* Pt<sub>2</sub>PdRuGe<sub>2</sub>Si<sub>2</sub> (space group Pm): GGA-PBE near-Fermi-level density of states (DOS, window half-width ≈ 0.2 eV) 0.295 states/eV per atom
* K<sub>2</sub>CuF<sub>4</sub> (space group I4/mmm): GGA-PBEsol (remark: not the ground state) computed E<sub>g</sub> 0.00 eV
* Sr<sub>2</sub>CaHf<sub>2</sub>O<sub>7</sub> (space group I4mm): r²SCAN hole conductivity effective mass (directional harmonic mean) 1.397 m0
* Li<sub>2</sub>Mg (space group Cmcm), lattice parameters set to Li<sub>2</sub>In values: GGA-PBE mean nearest-neighbor separation 2.856 Å, avg. NN distance at the Mg site (14 neighbors) 3.097 Å
* GeSiO<sub>4</sub> (space group P1), C2 atomic arrangement with 25% mixed pairs: GGA-PBE cell volume per atom 16.3 Å3/atom
* Ruddlesden-Popper Sr<sub>2</sub>TiO<sub>4</sub> (space group I4/mmm): HSE computed E<sub>g</sub> 3.43 eV [measured: band gap 3.52 eV (powder, 295 K, diffuse reflectance)]
* Ce<sub>3</sub>ZrO<sub>8</sub> (space group C2/c), +3.6% (010) biaxial strain: GGA-PBEsol (remark: doubtful) electron band mass 8.82 m0
* SnO<sub>2</sub> (space group P4<sub>2</sub>/mnm), lattice parameters set to RuO<sub>2</sub> values: r²SCAN (remark: without LO-TO splitting) maximum zone-center phonon frequency (no LO-TO splitting) 970 cm^-1 [measured: unstrained SnO2 (rutile, P42/mnm): highest zone-centre phonon 779.2 cm⁻¹ (powder, Raman)]